The (11-20) surface of In2AlAs3 in P3m1 (8.5 Å film) was studied in HSE06, where its calculated band gap equals 1.72 eV.
The (010) surface of orthorhombic potassium copper arsenide (K2CuAs) in Cmcm (t_film = 11.4 Å) was studied in PBE+D3, where its calculated band gap equals 0.00 eV.
the trigonal Nb-W-Mo compound NbWMo(11-20) surface in P3m1 (t_film = 11.2 Å) was studied in PBE, where its calculated band gap equals 0.00 eV.
Cs2PtCl3I3 in R3m was studied in PBE0@PBE, where its calculated band gap equals 2.74 eV.
the wurtzite Si0.5Ge0.5(10-10) surface (13.6 Å film with H-terminated surfaces) was studied in r2SCAN, where its calculated band gap equals 0.93 eV. As measured, Si0.5Ge0.5 (alloy, amorphous) has an optical gap of 1.45 eV (film, hydrogenated a-Si,Ge:H, about 50 at.% Ge, glow discharge, Tauc plot).
Within HSE06@PBE, the (11-20) surface of trigonal magnesium cadmium telluride (MgCd2Te3) in P3m1 (t_film = 4.7 Å) is found to have a calculated band gap of 2.88 eV.
Within LDA, a two-dimensional crystal of monoclinic BiSbSeTe2 in Pm (thickness 1 layer) is found to have a calculated band gap of 0.55 eV.
Within r2SCAN+SOC, tetragonal lithium gold oxide (LiAuO) in I4/mmm is found to have a calculated band gap of 1.28 eV.
Within HSE06, trigonal mercury titanium nitride (HgTiN2) in P3m1 is found to have a calculated band gap of 2.02 eV.
tetragonal calcium lanthanum aluminum oxide (CaLaAlO4) in I4mm was studied in r2SCAN, where its calculated band gap equals 3.46 eV.
the FeSi-type RuGe(001) surface (t_film = 9.8 Å) was studied in rev-vdW-DF2, where its calculated band gap equals 0.00 eV. In experiments on bulk RuGe (B20 cubic, P213), the band gap is 0.15 eV (ceramic, electrical resistivity).
Within HSE06@PBE, K3Na3Sb2O8 in P2 is found to have a calculated band gap of 3.75 eV.
Within PBE, the zinc blende ZnO(110) surface (t_film = 9.8 Å) is found to have a calculated band gap of 1.14 eV. In the lab, bulk ZnO (zinc blende, F-43m) shows a band gap of 3.27 eV.
trigonal scandium indium aluminum nitride (ScIn2Al3N6) in P3m1 was studied in LDA, where its calculated band gap equals 0.81 eV.
the rhombohedral ordered AlP0.5As0.5(11-20) surface in R3m (t_film = 7.9 Å) was studied in PBE, where its calculated band gap equals 1.27 eV.
Within optB88-vdW, the cubic Mg-La-Au-Al compound MgLaAuAl(110) surface in F-43m (t_film = 10.2 Å) is found to have a calculated band gap of 0.00 eV.
Within PBEsol, monoclinic ordered Al0.5Ga1.5O3 in Cm is found to have a calculated band gap of 2.63 eV. In experiments on Al0.5Ga1.5O3 (alloy, monoclinic beta, C2/m), the band gap is 5.15 eV (film, XPS energy loss onset).
The (11-20) surface of MgZnO2 in R-3m (9.0 Å film) was studied in PBEsol+U, where its calculated band gap equals 1.36 eV. Measurements on MgZnO2 (alloy, P63mc) find a band gap of 4.5 eV (film).
Within HSE06@PBE, orthorhombic WO3 (tungsten trioxide) in Cmcm is found to have a calculated band gap of 3.01 eV. In the lab, WO3 (phase not stated) shows a band gap of 2.8 eV (indirect, approximate).
the monoclinic Co-Pt-Ni compound CoPtNi(001) surface in P2/m (t_film = 12.8 Å) was studied in vdW-DF-cx, where its calculated band gap equals 0.00 eV.
Within r2SCAN, trigonal K3NaTeSeO8 in P3m1 is found to have a calculated band gap of 3.62 eV.
Within r2SCAN, the orthorhombic TiVGe2Si2(110) surface in F222 (t_film = 8.2 Å) is found to have a calculated band gap of 0.00 eV.
Within HSE06@PBE, a two-dimensional crystal of monoclinic ordered W0.5Mo0.5S2 in Pm (2-layer-thick film) is found to have a calculated band gap of 1.79 eV. As measured, W0.5Mo0.5S2 (alloy, P63/mmc) has an optical gap of 1.87 eV (1 layer, reflectance contrast at room temperature).
CdI2-type hafnium disulfide was studied in PBE0@PBE, where its calculated band gap equals 2.41 eV. Measurements on it find a band gap of 1.96 eV (1T octahedral layered).
The (110) surface of orthorhombic cesium palladium platinum selenide (Cs2PdPt2Se4) in Fmmm (t_film = 8.6 Å) was studied in r2SCAN, where its calculated band gap equals 0.00 eV.
Within PBE, hexagonal yttrium silver lead silicide (Y3Ag3PbSi2) in P-6 is found to have a calculated band gap of 0.00 eV.
Within HSE06, monoclinic Sc2GeSiO7 in Cm is found to have a calculated band gap of 6.49 eV.
Within rev-vdW-DF2, monoclinic ordered Si1.5Sn0.5C in Cm is found to have a calculated band gap of 0.00 eV.
Within PBE, the B1 lanthanum monoselenide(110) surface (t_film = 10.6 Å) is found to have a calculated band gap of 0.00 eV. As measured, bulk LaSe (NaCl type, Fm-3m) has a band gap of 0 eV (a metal, no gap).
K2Au3 in Immm was studied in PBEsol, where its calculated band gap equals 0.00 eV.
A (10-10) surface slab of CdSe (cadmium selenide) (approx. thickness 11 Å, Te instead of the outermost Se) was studied in HSE06, where its calculated band gap equals 1.58 eV.
Within optB88-vdW, orthorhombic Au-Ga compound AuGa in Pnma is found to have a calculated band gap of 0.00 eV. Measurements on it find a band gap of 0 eV (a metal, no gap).